Simulation summary

| Formula | Space group | System | expt. | Functional | Remark | Result |
|---|---|---|---|---|---|---|
| InNb2O6(2 0 -3) surface | #12 | terminated by 2 O (out of InO4) over O and, on the other side, terminated by InO2 (out of InO4) over O | - | r2SCAN | - | averaged surface energy E_surf 0.30 J/m²; mean surface stress (fxx + fyy)/2 (tension positive) 1.8 N/m |
| chalcopyrite-type GeP2Zn | - | Sb_{Ge}, in the growth that favours it most | - | r2SCAN with HSE06 band edges | - | defect formation energy of the +1 charge state for EF at the valence band edge 0.36 eV; defect formation energy of the 0 charge state for EF at the valence band edge 1.79 eV; defect formation energy of the -1 charge state for EF at the valence band edge 3.50 eV |
| BaF8Sr3 | #221 | V_{F}, in the growth that favours it most | - | r2SCAN with HSE06 band edges | - | midgap formation energy -2.00 eV |
| Al2GaN3 | #9 | V_{N}, site 4a at 0.37 0.41 0.12 | - | r2SCAN with HSE06 band edges | - | unpaired-spin count for q = +3 0.00; unpaired-spin count for q = +2 1; unpaired-spin count for q = +1 0.00; unpaired-spin count for q = 0 1; unpaired-spin count for q = -1 0.00 |
| Ga2S3 | #166 | - | Ga2S3 (monoclinic, Cc): band gap = 3.05 eV (single crystal, 300 K, thermoreflectance) | r2SCAN+rVV10 | - | theoretical smallest valence-to-conduction band separation at the same k-point 0.95 eV |
| SbSe3Y | #11 | Te_{Sb} | - | r2SCAN+rVV10 with HSE06 band edges | - | trap level Et − Ev (0/1+) 0.64 eV; trap depth Ec − Et (0/1+) 0.70 eV; trap level Et − Ev (1-/0) 0.66 eV; trap depth Ec − Et (1-/0) 0.67 eV |
| HgMg3Se4 | #215 | Se_{Hg}, in the growth that favours it most | - | r2SCAN+rVV10 with HSE06 band edges | further charges may be stable | defect formation energy of the +2 charge state for EF at the valence band edge 0.43 eV; defect formation energy of the +1 charge state for EF at the valence band edge 0.87 eV; defect formation energy of the 0 charge state for EF at the valence band edge 1.67 eV; defect formation energy of the -1 charge state for EF at the valence band edge 3.73 eV; defect formation energy of the -2 charge state for EF at the valence band edge 5.73 eV |
| Fe2ScF9 | P-3m1 | (01-11) surface, ending in half a plane of F over Fe2ScF6 | - | r2SCAN+U | - | vertical relaxation of surface fluorine (negative towards the centre of the slab) -0.03 Å |
| Zn3Mo2O9 | P21/m | Zn vacancy, site 2e at 0.1 0.25 0.76, in the growth that favours it most | - | r2SCAN with HSE06 band edges | - | midgap formation energy 2.04 eV |
| O6ScY3 | #36 | V_{O}, site 8b at 0.16 0.01 0.27 | - | HSE06 | - | trap level Et − Ev (1+/2+) 3.55 eV; trap depth Ec − Et (1+/2+) 1.85 eV; trap level Et − Ev (0/1+) 4.26 eV; trap depth Ec − Et (0/1+) 1.13 eV; trap level Et − Ev (1-/0) 4.97 eV; trap depth Ec − Et (1-/0) 0.43 eV |
| LiO8Ta3 | #15 | Ce_{Li}, in the growth that favours it most | - | r2SCAN with HSE06 band edges | further charges may be stable | defect formation energy of the +3 charge state for EF at the valence band edge -10.15 eV; defect formation energy of the +2 charge state for EF at the valence band edge -7.16 eV; defect formation energy of the +1 charge state for EF at the valence band edge -2.54 eV |
| A-type La2O3 | - | Li_{i}, in the growth that favours it most | - | r2SCAN with HSE06 band edges | further charges may be stable | defect formation energy of the +1 charge state for EF at the valence band edge -2.73 eV |